{"formula": "AsBr2Ca4P", "sg": "P2/m", "xc": "PET-OMAD-S (machine-learned potential)", "arithmetic mean of the Voigt and Reuss shear moduli [GPa]": 21.60, "Young's modulus (Voigt–Reuss–Hill average) [GPa]": 53.53, "Hill-averaged Poisson ratio": 0.239, "longitudinal sound velocity v_l (polycrystalline) [km s⁻¹]": 4.365, "shear sound speed (polycrystalline) [km s⁻¹]": 2.555, "θ_D from elastic constants [K]": 282.1}
{"formula": "half-Heusler GeNiZr", "case": "+3% biaxial strain in the (001) plane", "xc": "evGW0@r²SCAN", "calculated E_g (direct) [eV]": 1.791}
{"formula": "F6RbTc", "sg": "Fm-3m", "case": "+1% biaxial strain in the (110) plane", "xc": "PET-OMat-S (machine-learned potential)", "cell volume per atom [Å3/atom]": 26}
{"formula": "Co3Ni5", "sg": "P2/m", "xc": "EAM (force field)", "bulk modulus K [GPa]": 179}
{"formula": "Al4Ga2InP7", "sg": "Cm", "xc": "PBEsol", "remark": "doubtful", "orientationally averaged electronic relative permittivity ε_r,∞": 9.298, "directionally averaged long-wavelength refractive index": 3.049}
{"formula": "Ag4Au3", "sg": "Immm", "case": "+3.6% uniaxial strain along [010]", "xc": "r2SCAN", "a-axis length [Å]": 2.845, "lattice constant b [Å]": 4.301, "c-axis lattice parameter [Å]": 20.01, "ρ [g/cm³]": 13.86, "average distance from each atom to its closest neighbor [Å]": 2.845, "shortest Ag–X distance (X in the first shell) [Å]": 2.845}
{"formula": "Al2NbRh3", "sg": "P4/mmm", "xc": "r2SCAN", "minimum optical phonon frequency ω_min at the Γ point (imaginary modes negative) [cm^-1]": 113.0}
{"formula": "Be2Li3NaS2Te2", "sg": "Cm", "xc": "HSE06", "calculated VBM–CBM gap [eV]": 3.5}
{"formula": "CdI2-type vanadium(IV) telluride", "case": "-3% biaxial strain in the (0001) plane", "xc": "LDA", "density of states N(E) averaged over approximately E_F ± 0.2 eV [states/eV per atom]": 0.870, "mean Fermi velocity ⟨v_F⟩ [10⁵ m/s]": 2.864, "spin polarization near the Fermi level [%]": -2.09, "largest atomic spin magnetic moment [μ_B]": 0.345}
{"formula": "ClCs4I4K", "sg": "Immm", "xc": "r2SCAN", "remark": "doubtful", "direction-averaged hole mass m_h (harmonic mean) [m_e]": 2.046}
{"formula": "CuSc3Si2Y3", "sg": "P-62m", "xc": "PET-MAD-S 1.6 (machine-learned potential)", "stiffness matrix element C44 [GPa]": 51.73, "Hill-averaged Poisson ratio": 0.298, "longitudinal sound velocity v_l (polycrystalline) [km s⁻¹]": 5.153, "shear sound speed (polycrystalline) [km s⁻¹]": 2.764, "θ_D from elastic constants [K]": 324.8}
{"formula": "Al4As4SZn", "sg": "R3m", "case": "+2.4% biaxial strain in the (0001) plane, other dimensions held", "xc": "HISS", "calculated VBM–CBM gap [eV]": 2.6}
{"formula": "Sn7PbO12", "sg": "P1", "xc": "HSE06", "remark": "doubtful: it includes the strain energy of another functional's geometry", "alloy formation enthalpy from the P21/c parent compounds Pb2O3 and Sn2O3 [meV atom⁻¹]": 69.07}
{"formula": "Mg2NaP2Rb", "sg": "P4mm", "xc": "r2SCAN", "ΔH_f [eV atom⁻¹]": -0.7}
{"formula": "SSeZr", "sg": "Pnma", "xc": "PET-OMAD-S (machine-learned potential)", "remark": "without LO-TO splitting", "highest phonon wavenumber at q = 0 (without LO–TO splitting) [cm^-1]": 308}
{"formula": "CY5", "sg": "C2/m", "xc": "r2SCAN", "density of states N(E) averaged over approximately E_F ± 0.4 eV [states/eV per atom]": 1.150}
{"formula": "3R-indium(II) selenide", "case": "+2.25% shear strain between [1-100] and [11-20]", "xc": "LDA", "remark": "without LO-TO splitting", "highest phonon wavenumber at q = 0 (without LO–TO splitting) [cm^-1]": 230, "expt.": "unstrained InSe (gamma (layered), R3m): highest zone-centre phonon = 227 cm⁻¹ (Raman)"}
{"formula": "AlB8Mg2Ta", "sg": "P6/mmm", "xc": "rev-vdW-DF2", "calculated VBM–CBM gap [eV]": 0.0}
{"formula": "BiOsSb", "sg": "Pmn21", "xc": "r2SCAN", "calculated E_g (direct) [eV]": 0.868}
{"formula": "GaLaSe2", "sg": "P21", "case": "+2% biaxial strain in the (001) plane", "xc": "LDA", "cell volume per atom [Å3/atom]": 24}
{"formula": "SrAg3Si2", "sg": "P6/mmm", "xc": "optB88-vdW", "ΔH_f [eV atom⁻¹]": 0.0}
{"formula": "Li5PS", "sg": "P4/mmm", "xc": "SevenNet-l3i5 (machine-learned potential)", "bulk modulus K [GPa]": 51}
{"formula": "Cd5Zn", "sg": "P-6m2", "case": "on the lattice of Mg5Zn", "xc": "r2SCAN", "ρ_0λ along c [10⁻¹⁶ Ω m²]": 8.261}
{"formula": "SnGeSiO6", "sg": "P312", "case": "-3% biaxial strain in the (0001) plane", "xc": "SevenNet-l3i5 (machine-learned potential)", "ΔE vs. the undeformed cell [meV atom⁻¹]": 25.24, "⟨σ_∥⟩ (tension positive) [GPa]": -14.11}